Calculated properties

LiGdTi2O6 in P21/m; r2SCAN+U (remark: the magnetic order is undecided); magnetic moment per atom 0.00 μB/atom
CaGeO3 perovskite in Pnma; DFT-r2SCAN; magnetic moment per atom 0.00 μB/atom
B4 Nb3 in Immm, no. 71; DFT-PBE; magnetic moment per atom 0.00 μB/atom
Cl1 Hg2 in I4/mmm, no. 139; r2SCAN+D3; magnetic moment per atom 0.00 μB/atom
strontium hydroxide (Sr(OH)2) in Cm, no. 8; r2SCAN+rVV10; magnetic moment per atom 0.00 μB/atom
Bi6 Gd1 Te2 in P-3m1, no. 164; DFT-r2SCAN; magnetic moment per atom 0.00 μB/atom
Au1 Rb1 Te3 Zr1 in P21/m, no. 11; r2SCAN+rVV10; magnetic moment per atom 0.00 μB/atom
Re2 Se3 Te1 in P-1, no. 2; optB86b-vdW; magnetic moment per atom 0.00 μB/atom
Cd1 In2 Pb1 Te4 in R3m, no. 160; r2SCAN+rVV10; magnetic moment per atom 0.00 μB/atom
MnFeB2 in P21/m; DFT-PBE; magnetic moment per atom 0.80 μB/atom; vs measured: MnFeB2 (alloy, Pnma): saturation moment per atom 0.6816 μB (magnetometry)
HfZrCo4 in F-43m; DFT-r2SCAN; magnetic moment per atom 0.68 μB/atom
Cr1 Li2 O4 Tc1 in Cm, no. 8; r2SCAN+rVV10; magnetic moment per atom 0.12 μB/atom